1. Sr2SnO4 in Cmce, -1% biaxial strain in the (100) plane: HSE06 (remark: without LO-TO splitting) highest-frequency Γ mode without LO–TO splitting 777 cm⁻¹
2. VWSe2Te2 in P3m1, no. 156: rVV10 net magnetization 0.15 μB per atom
3. NiCoB2 in Amm2, no. 38, 12 GPa: PET-OMat-S (machine-learned potential) cell volume per atom 7.6 A^3/atom
4. InB3AsPSb2 in P1: HSE12 calculated energy band gap 0.82 eV
5. In2NaKI2Br2 in P2/m, no. 10: PBEsol hole effective mass (harmonic mean over directions) 0.811 m₀, GH 6.82 GPa, VRH-averaged elastic modulus E 18.06 GPa, maximum zone-centre vibrational frequency of the computational cell 148.7 cm⁻¹, polycrystalline Poisson's ratio ν (Hill average) 0.324, polycrystalline longitudinal sound velocity 2.546 km s⁻¹
6. SnCSi in Imm2: PBEsol (remark: without LO-TO splitting) highest-frequency Γ mode without LO–TO splitting 603 cm⁻¹
7. MgBa2P2 in Cmc21, no. 36: LDA (remark: doubtful: it includes the strain energy of another functional's geometry) E_form -1.04 eV per atom
8. CdCN2 in R-3m, no. 166: PET-OMat-S (machine-learned potential) cell volume per atom 13.7 A^3/atom; vs lab value: volume 13.10 Å³/atom (diffraction)